DFT results

crystal; symmetry; system; theory; remark; calculated band gap [eV]; lab value
MgZnO2; C2, #5; -; PW91; -; 1.94; MgZnO2 (alloy, P63mc): band gap 4.5 eV (film)
GeSi5N8; Pm; -1% biaxial strain in the (001) plane; GFN1-xTB (tight binding); -; 3.98; -
TiSn2S6; P-3m1, #164; in the unit cell of TiSn2Se6; HSE; -; 1.29; -
wurtzite copper iodide; -; -; PBE+D3(BJ); -; 1.26; CuI (F-43m): band gap 3.1 eV (approximate value)
InAlP2; P-4m2, #115; biaxially strained by +0.5% in the (001) plane; B3PW91; -; 2.77; Al0.5In0.5P (alloy, F-43m): smallest direct gap 2.61 eV (film, 6e+17 carriers per cm³, p-type cladding layer in laser structure, photoreflectance)
Na2ClBr; R-3m, #166; +2% equibiaxial strain in (10-10), other strain components zero; PBE+D3(BJ); -; 4.28; -
Ca6HfO8; Fm-3m, #225; -; HSE06@PBE; -; 6.13; -
InAlPAs; P3m1, #156; -; GW (G₀W₀@PBE); -; 1.10; -
TaHfCN; R3m, #160; in the unit cell of TaNbCN; WC; -; 0.00; -
PbGe; F-43m; +1.5% biaxial strain in the (110) plane; WC; -; 0.00; -
Bi4Se3Te3; -; sheet; revTPSS; -; 0.88; -
tetragonal BaO2; I4/mmm; -; optB88-vdW; -; 2.51; -
KTaO3; Pm-3m; -1.5% uniaxial strain along [110]; HSE06@PBE; -; 3.91; unstrained KTaO3 (Pm-3m): band gap 3.6 eV (powder, diffuse reflectance absorption spectroscopy)
Pd3IrPt2Ge3; Pm, #6; +3% equibiaxial strain in (010), other strain components zero; GGA-PBEsol; -; 0.00; -
Ni3O4; I41/amd, #141; in the unit cell of Mn3O4; DFT-LDA; doubtful: it relaxed to a cell whose proportions differ from the given one's by over 8%; 0.00; -
hafnium germanate (HfGeO4); Cmmm, #65; -; HSE03; -; 2.91; -
CdHgZn3Te5; Cm, #8; Cm-type order, 33% pairs of dissimilar atoms; HSE06+D3(BJ); -; 1.50; -
NiBrI; R3m, #160; -; rev-vdW-DF2; -; 0.19; -
YPt2Ga2; I4/mmm, #139; biaxially strained by -4.5% in the (110) plane; RPBE; -; 0.00; -
TiAuPdSn; F-43m, #216; under an applied pressure of 15 GPa; PBE+SOC; -; 0.00; -
cubic Laves phase Pt2La; -; -; GGA-PBEsol; -; 0.00; band gap 0 eV (a metal, no gap)
AgFeC2O6; R-3, #148; uniaxial [0001] strain of -2%; PBE0; not the ground state; 3.04; -
Ge2ZrSiO6; Pmm2, #25; in the unit cell of Ge2ZrTiO6; HSE; -; 2.70; -
Hf3TiAl2C2; P-6m2, #187; -; r2SCAN+rVV10; -; 0.00; -
caesium hexafluorotitanate (Cs2TiF6); P-3m1, #164; biaxially strained by -1.5% in the (0001) plane; PBE0; -; 7.93; -
NaNbSe2; P63/mmc; +1.2% biaxial strain in the (0001) plane; PBE0@PBE; -; 1.48; -
TaNb3O8; Pmmm; +1% biaxial strain in the (001) plane; r²SCAN; -; 0.00; -
Hf3ZrCN3; Pmm2, #25; -; DFT-LDA; -; 0.00; -
InGaAsSb; Pmm2, #25; biaxially strained by +1.5% in the (001) plane; GGA-PBE; -; 0.00; -
Al3PAs2; I-4m2, #119; uniaxial [001] strain of +3.6%; DFT-LDA; -; 1.24; -
cubic CsPbBr3; Pm-3m; +3% biaxial strain in the (111) plane, other dimensions held; LDA (VWN); -; 1.55; -
Sn3Ge3N8; P-6, #174; biaxially strained by +2% in the (0001) plane; GGA-PBE; -; 0.26; -